PbRu$_2$SnO$_6$ (P4/mmm) was studied in DFT-LDA, where its mean atomic volume equals 11.7 Å³/atom.
Within MACE-MPA-0+D3(BJ) (machine-learned potential), hafnium orthosilicate (HfSiO$_4$) (Ima2) is found to have a mean atomic volume of 25.3 Å³/atom. In experiments on HfSiO4 (I41/amd), the volume is 10.73 Å³/atom (diffraction).
Within GGA-PBE, Tb$_2$Co$_3$Si (P6$_3$/mmc) is found to have a mean atomic volume of 15.4 Å³/atom.
Li2TaNbO6 (R-3) (+1.5% biaxial strain in the (0001) plane) was studied in SevenNet-l3i5 (machine-learned potential), where its mean atomic volume equals 11.2 Å³/atom.
Y$_3$Sc$_4$N$_7$ (C2/m) was studied in r2SCAN meta-GGA, where its mean atomic volume equals 12.9 Å³/atom.
Within non-SCC DFTB (tight binding), 51R-carborundum is found to have a mean atomic volume of 10.5 Å³/atom. Measurements on it find a volume of 10.34 Å³/atom (51-layer polytype, diffraction).
TiSi2O6 (C222) (+1% biaxial strain in the (001) plane) was studied in GGA-PBEsol, where its mean atomic volume equals 15.9 Å³/atom.
Within SevenNet-l3i5 (machine-learned potential), Ag$_2$YInTe$_4$ (I$\bar{4}$) is found to have a mean atomic volume of 36.4 Å³/atom.